| compound | symmetry | theory | remark | result | measured |
|---|---|---|---|---|---|
| wurtzite GaN | P63mc | r²SCAN | - | E_form -0.63 eV/atom | formation enthalpy -130 kJ/mol (a quantity whose measured values have been debated) |
| TiS3 | P21/m | vdW-DF3-opt2 | - | mean atomic volume 18.2 Å³/atom | volume 18.12 Å³/atom (293 K, diffraction) |
| Ga₂BaSi₂O₈ | No. 15 | BLYP | - | E_form -2.62 eV/atom | - |
| B2 ScRh | Pm-3m | optB88-vdW | - | lattice parameter a 3.217 Å | a = 3.206 Å (experimental lattice constant quoted from earlier work) |
| VMg₂BiO₆ | No. 62 | GGA-PBEsol | - | clamped-ion dielectric permittivity ε(∞) 4.10 | - |
| α-lithium iridate | No. 12 | B3LYP | - | spin moment of iridium 0.00 Bohr magnetons | ordered moment 0.4 μB (for Ir, 5.9 K, neutron powder diffraction) |
| Li3NiCoMnO6 | C2 | MS2 | - | lattice parameter a 4.937 Å; lattice parameter b 8.549 Å; unit-cell edge length c 4.991 Å; crystallographic angle β 109.39 ° | - |
| CdBi₂S₄ | No. 12 | r2SCAN0 | - | mean atomic volume 25.4 Å³/atom | - |
| orthorhombic calcium chloride | No. 58 | PET-MAD (a learned potential that was trained on r2SCAN), at its own relaxed structure and not DFT's | - | mean atomic volume 28.1 Å³/atom | volume 28.09 Å³/atom (diffraction) |
| rock-salt AgF | Fm-3m | r²SCAN | without LO-TO splitting | highest-frequency Γ mode without LO–TO splitting 192 1/cm | zone-centre TO phonon 176 cm⁻¹ (low temperature) |
| spinel Rh₂CuS₄ | No. 227 | DFT-LDA | - | E_form -0.56 eV/atom | - |
| tetragonal strontium molybdate | - | GGA-PBEsol | - | clamped-ion dielectric permittivity ε(∞) 3.75 | - |